Calculated properties

In experiments on ScN (Fm-3m), the bulk modulus is 221 GPa (powder, synchrotron XRD in a diamond anvil cell to 53.9 GPa). According to DFT (LDA), rock-salt ScN (space group Fm-3m) has a K_0 of 221 GPa.
According to DFT-PBEsol, ordered In0.5Al0.5As (space group P3m1, no. 156) has a K_0 of 63 GPa.
According to Stillinger-Weber (force field), CdHgZnS3 (space group P3m1, no. 156) has a K_0 of 78 GPa.
According to DFT-PBEsol, Zn3SeTe2 (space group Imm2, no. 44) has a K_0 of 55 GPa.
According to PET-OMat-S (machine-learned potential), Mg3PCl3 (space group Pm-3m, no. 221) has a K_0 of 54 GPa.
At the DFT-PBE level, WNbMo2 (space group Fm-3m, no. 225) shows a K_0 of 249 GPa.
According to PET-MAD-S 1.6 (machine-learned potential), GePbCSn (space group Pmm2, no. 25) (remark: doubtful: it relaxed to a cell whose proportions differ from the given one's by over 8%) has a K_0 of 66 GPa.
At the MACE-MPA-0 (machine-learned potential) level, Nb3AlC2 (space group P63/mmc, no. 194) shows a K_0 of 218 GPa.
Measurements on InTe (I4/mcm) find a bulk modulus of 28.7 GPa (high-pressure diffraction). At the DFT (LDA) level, InTe (space group P63/mmc) shows a K_0 of 50 GPa.
According to PET-OMat-S (machine-learned potential), HfAuAl (space group F-43m) has a K_0 of 128 GPa.
According to PET-OMat-S (machine-learned potential), InGaAlP3 (space group Imm2, no. 44) (on the lattice of InGaAlAs3) has a K_0 of 39 GPa.
At the DFT (LDA) level, CdHgSSe (space group Pmm2, no. 25) shows a K_0 of 62 GPa.
Experimentally, Pd (Fm-3m) has a bulk modulus of 193 GPa (fcc, 298 K, from elastic constants). According to optB88-vdW, Pd (space group Fm-3m, no. 225) has a K_0 of 175 GPa.
Measurements on CaMg2 (P63/mmc) find a bulk modulus of 31.5 GPa (single crystal, Hill average of measured single-crystal elastic constants). At the revPBE level, C14 CaMg2 shows a K_0 of 29 GPa.
At the PET-OMat-S (machine-learned potential) level, RuNbN2 (space group P2/m, no. 10) shows a K_0 of 258 GPa.
According to MACE-MPA-0 (machine-learned potential), TiPt2IrSi4 (space group Pm, no. 6) has a K_0 of 174 GPa.